| Formula | Symmetry | Case | Functional | Calculated band-gap energy [eV] | experimental value |
|---|---|---|---|---|---|
| K$_3$ScBi$_2$ | Ibam | - | HSE06 | 1.1 | - |
| GeIrS | P2$_1$ | - | r²SCAN | 1.0 | - |
| Cs$_3$Pb$_3$BiSb$_2$ | P3m1 | - | HSE06 | 0.6 | - |
| K$_2$BaPtSe$_5$ | P2$_1$/m | - | HSE06 | 1.8 | - |
| CaLu$_2$HfO$_6$ | R3 | - | r²SCAN | 5.0 | - |
| LaScBr$_3$Cl$_3$ | R3 | - | GGA-PBE | 3.5 | - |
| BaPo$_2$ | I4/mcm | - | HSE06 | 0.5 | - |
| CuAu(SeO$_3$)$_2$ | P2$_1$/c | - | r²SCAN | 0.7 | - |
| MgBeSi$_2$N$_4$ | Pmn2$_1$ | - | r²SCAN | 5.0 | - |
| V$_2$W$_{15}$P$_3$ | Amm2 | non-spin-polarized | r²SCAN | 0.0 | - |
| LuHfTaO$_6$ | P-1 | - | HSE06 | 5.5 | - |
| Al$_3$O$_3$(BO$_3$) | P-1 | - | HSE06 | 7.0 | - |
| Pd6BeIn2 | P-62m | - | r²SCAN | 0.0 | - |
| orthorhombic CaHfO$_3$ | Pnma | - | r²SCAN | 5.0 | - |
| Ba$_2$MgF$_6$ | I4/mmm | - | r2SCAN0 | 10.2 | - |
| YGa$_2$ | Fd-3m | - | r²SCAN | 0.0 | YGa2 (C32, P6/mmm): band gap 0 eV (a metal, no gap) |
| Cs2Mg(CO3)2 | R-3m | - | HSE06 | 6.0 | - |
| PbBrCl | P-62m | - | G0W0 with spin-orbit coupling | 3.6 | - |
| Ca$_2$Pb | Fm-3m | - | HSE06 with spin-orbit coupling | 0.7 | Ca2Pb (PbCl2 type, Pnma): band gap 0.46 eV |
| EuZn2Si2 | I4/mmm | - | r²SCAN | 0.0 | - |
| NaCuBe2As2 | R-3m | - | HSE06+D3 | 1.0 | - |
| antifluorite K$_2$S | - | - | r2SCAN+rVV10 | 2.7 | - |
| FeF$_4$ | P-42$_1$m | - | r2SCAN+U | 2.0 | - |
| Li$_2$CO$_3$ | C2 | - | HSE06 | 7.1 | Li2CO3 (C2/c): optical gap 7.5 eV (roughly, between 7.1 and 7.6 eV by the onset's assumed shape, at 295 K, by reflection electron energy loss spectroscopy) |